| Crystal | Space group | System | Theory | Result | measured |
|---|---|---|---|---|---|
| Tl3Fe2Cl9 | P-3m1 | transition: Néel | r2SCAN+U+rVV10 fit to orders, mean field | Néel temperature in the mean-field approximation from a fit to the energies of magnetic configurations 289 K | - |
| LiTlZn2O4 (lithium thallium zinc oxide) | I-42m | - | r2SCAN | B0 101 GPa | - |
| MgFeMo2O8 (magnesium iron molybdenum oxide) | C2/m | - | r2SCAN+U | maximum magnetic moment on an individual atom 3.42 μB; μ_0M_s 0.00 T; lowest energy among non-FM spin configurations, referenced to FM -2 meV per magnetic atom | - |
| Ir2AsPS2 | P21 | - | HSE06 | calculated band gap Eg 2.35 eV | - |
| SrCaN (strontium calcium nitride) | R3m | - | r2SCAN+rVV10 | volume per atom 26.3 Å3/atom | - |
| μ-Nb6Co7 | R-3m | - | PBE | maximum magnetic moment on an individual atom 1.02 μB; μ_0M_s 0.00 T; absolute DOS spin polarization at EF 0.0 %; lowest energy among non-FM spin configurations, referenced to FM 0.0 meV per magnetic atom | - |
| CsCuZnSe2 | Cccm | - | r2SCAN+rVV10 | volume per atom 24.5 Å3/atom | - |
| Te3S9 | R3 | - | r2SCAN+rVV10 | net spin moment 0.00 μ_B/atom | - |
| LiClO4·H2O | P1 | - | r2SCAN+rVV10 | crystal density 2.39 g/cc; cohesive energy (E_coh) 3.24 eV atom⁻¹ | - |
| AlSiP3 | Pnma | - | r2SCAN | formation energy -0.32 eV atom⁻¹ | - |
| Zn4MnTe5 (zinc manganese telluride) | I-4 | - | HSE06 | calculated band gap Eg 2.54 eV | - |
| FeO2 (iron oxide) | R-3 | - | r2SCAN+U | volume per atom 9.5 Å3/atom | FeO2 (P1): volume 14.21 Å³/atom (diffraction) |
| Li4HgP2 | R-3m | - | r2SCAN | volume per atom 19.0 Å3/atom | - |
| Gd2Ir5Be2Sn intermetallic | P4/mbm | - | PBEsol | PBEsol (∂P/∂T)_V at 300 K 5.03 MPa/K | - |
| TlVO3 (thallium vanadium oxide) | Cm | - | r2SCAN | crystal density 6.21 g/cc; formation energy with respect to competing phases 43 meV atom⁻¹; cohesive energy (E_coh) 5.12 eV atom⁻¹ | TlVO3 (Pbcm): density 6.09 g/cm³ (290 K) |
| FeTiF8 (iron titanium fluoride) | C2/m | - | r2SCAN+U+rVV10 | net spin moment 0.00 μ_B/atom | - |
| CoFe3O6 (cobalt iron oxide) | Cm | - | HSE06 | calculated smallest valence-to-conduction band separation at the same k-point 2.65 eV; crystal density 4.92 g/cc; formation energy with respect to competing phases 49 meV atom⁻¹ | - |
| LiNiN | P-6m2 | - | r2SCAN | shear modulus 32 GPa; Young's modulus E 84 GPa | - |
| Li6BN3 | R-3c | - | PBE | volume per atom 8.2 Å3/atom | - |
| HgBr2 (mercury bromide) | Pnma | - | r2SCAN+rVV10 | volume per atom 31.7 Å3/atom | HgBr2 (Cmc21): volume 32.73 Å³/atom (diffraction) |
| rock-salt AgCl | Fm-3m | - | r2SCAN | crystal density 5.58 g/cc; formation energy with respect to competing phases -57 meV atom⁻¹ | density 5.5 g/cm³ (cerargyrite, specific gravity, rounded) |
| monoclinic ErO(OH) | - | - | r2SCAN | formation energy -2.91 eV atom⁻¹ | - |
| Bi2VO5 (bismuth vanadium oxide) | I4mm | - | r2SCAN+U | calculated smallest valence-to-conduction band separation at the same k-point 1.72 eV | - |
| MnGeO3 ilmenite | - | start: HSE06 | spin-polarised G0W0@HSE06 (with PBE+U's spin-orbit coupling added) | HSE06+G0W0 band gap with spin-orbit coupling 4.70 eV; energy separation between spin-up and spin-down conduction band minima from one-shot GW on HSE06 with spin-orbit interaction 0.00 eV; offset of the lowest unoccupied d level above the conduction band edge from HSE06-based G₀W₀ including spin-orbit coupling 2.50 eV | - |
| A15 Cr3Ge | - | - | r2SCAN | maximum magnetic moment on an individual atom 2.05 μB; μ_0M_s 0.00 T; absolute DOS spin polarization at EF 0.0 %; lowest energy among non-FM spin configurations, referenced to FM -74 meV per magnetic atom | - |
| TiMnPdAl | F-43m | - | r2SCAN | volume per atom 14.8 Å3/atom | - |
| Ni(OH)F | Pmn2_1 | - | r2SCAN+U | formation energy -1.64 eV atom⁻¹ | - |
| La2CuFeO6 (lanthanum copper iron oxide) | P2_1/c | - | r2SCAN+U | crystal density 6.92 g/cc; formation energy with respect to competing phases -1 meV atom⁻¹ | - |
| LiOsWO6 (lithium osmium tungsten oxide) | P2_1/c | - | r2SCAN+rVV10 | net spin moment 0.00 μ_B/atom | - |
| wurtz-stannite Cu2MgSiS4 | - | - | HSE06 | calculated smallest valence-to-conduction band separation at the same k-point 3.07 eV | optical gap 3.2 eV (at an unstated temperature, by diffuse reflectance) |
| IrPt2B2 (iridium platinum boride) | P6_3/mmc | - | r2SCAN | crystal density 16.74 g/cc; cohesive energy (E_coh) 6.41 eV atom⁻¹; D(EF) 0.33 per eV per atom | - |
| Sr2InIrO6 (strontium indium iridium oxide) | C2/m | - | r2SCAN | maximum magnetic moment on an individual atom 0.81 μB; μ_0M_s 0.00 T; lowest energy among non-FM spin configurations, referenced to FM -20 meV per magnetic atom | - |